Simulation summary

1. HfTiCSi (Pm), +3% biaxial strain in the (100) plane, other dimensions held: r²SCAN computed Eg 0.00 eV
2. tetragonal Pt₅Ni (P4/mmm), antiferromagnetic order between adjacent (001) planes: HSE06 computed Eg 0.00 eV
3. RuGe4 (P3121): r²SCAN computed Eg 0.00 eV
4. La3RuSn (Pm-3m): vdW-DF-cx computed Eg 0.00 eV
5. tetragonal HfZrTi₆Mn₄ (I4/mmm): HSE06 computed Eg 0.00 eV
6. hexagonal ZrS (P6̄2m): HSE12s computed Eg 0.00 eV [expt.: ZrS (NaCl type, Fm-3m): band gap = 0 eV (a metal, no gap)]
7. rhombohedral HfTiNi₂Si₂ (R3m): PBEsol computed Eg 0.72 eV
8. monoclinic CdHg₇Te₈ (C2/m), at 2 GPa: r²SCAN computed Eg 0.00 eV
9. trigonal HgZn₅S₅Se (P3m1): HSE06 computed Eg 2.06 eV
10. tetragonal KLaSn₂O₆ (I4̄2m), +1% biaxial strain parallel to (001): r²SCAN computed Eg 2.27 eV
11. As2S7 (P-1): SG4 computed Eg 1.15 eV
12. tetragonal Pb₂ZnWO₆ (I4/m), at 12 GPa: HSE06 computed Eg 3.28 eV
13. tetragonal PbO₂ (I4₁/amd): TM computed Eg 0.00 eV [expt.: PbO2 (β, P42/mnm): optical gap = 1.7 eV]
14. γ-TiAl, [110]–[001] shear strain: +4.5%: HSE06 computed Eg 0.00 eV [expt.: unstrained TiAl (phase not stated): band gap = 0 eV (metallic, no gap)]
15. trigonal Hg₃Be₅S₇Se (P3m1), ε_biax = +2.4% in the (101̄0) plane, all other strains zero: CAM-B3LYP computed Eg 3.89 eV
16. tetragonal CsSnBr₃ (P4/mbm): TASK computed Eg 1.49 eV
17. trigonal PbMn₂F₆ (P3̄1m): HSE06 (remark: doubtful: two programs disagree under PBEsol) computed Eg 4.55 eV
18. triclinic C₁₀H₆Cl₂CuI₄N₂ (P1̄): HSE06+D3(BJ) (remark: doubtful: the cells may be in different spin or electronic states, so their differences needn't come from the stated change) computed Eg 2.72 eV
19. orthorhombic CoPb₂ (Fddd), using the CoIn₂ cell parameters: PBEsol computed Eg 0.00 eV
20. orthorhombic MnCoNi₁₄ (Amm2), uniaxial strain ∥ [010]: -3.6%, transverse dimensions constant: HSE06 computed Eg 0.00 eV
21. monoclinic NaP₃ (C2/m): PBEsol computed Eg 0.30 eV
22. hexagonal Pd₂BiTe (P6̄m2), under uniaxial strain of +1.2% in the [11̄00] direction: HISS computed Eg 0.00 eV
23. alpha-B₂O₃, uniaxial strain ∥ [0001]: +3%, transverse dimensions constant: HSE06@PBE computed Eg 8.46 eV [expt.: unstrained B2O3 (α, hexagonal, P3121): band gap = 9.0 eV]
24. trigonal Al₃NAs₂ (P3̄m1): PBEsol computed Eg 0.00 eV
25. orthorhombic YTaN₂O (Pmc2₁), at 5 GPa: r²SCAN computed Eg 2.75 eV [expt.: YTaN2O (alloy, Pnma) at ambient pressure: band gap = 2.1 eV (diffuse reflectance)]
26. hexagonal Rb₂MnF₆ (P6₃mc), antiferromagnetic order between adjacent (0001) planes: GW (G0W0 from HSE06) computed Eg 8.30 eV
27. kappa-Al₂O₃: HSE06 computed Eg 7.03 eV [expt.: Al2O3 (phase not stated): band gap = 8.8 eV (direct)]
28. orthorhombic ZrSeTe (Immm), at 4.5 GPa: HISS computed Eg 0.00 eV
29. Y2CoMnCSi2 (Cm), -3% uniaxial strain along [001], other dimensions held: AM05 computed Eg 0.00 eV
30. trigonal Ba₃SrFe₂S₉ (P3m1): PBEsol (remark: not the ground state) computed Eg 0.00 eV
31. tetragonal Pb₂OPo (P4/nmm): BEEF-vdW computed Eg 0.65 eV
32. Pb4GaTaO8 (Cmmm), at 2 GPa: HSE06 computed Eg 2.64 eV